Simulation summary

Measurements on Tm2NiAs2 (P63/mmc) find a volume of 19.85 Å³/atom (diffraction). According to DFT-PBE, Tm₂NiAs₂ (space group P6₃/mmc) has a volume of 20 Å³ per atom.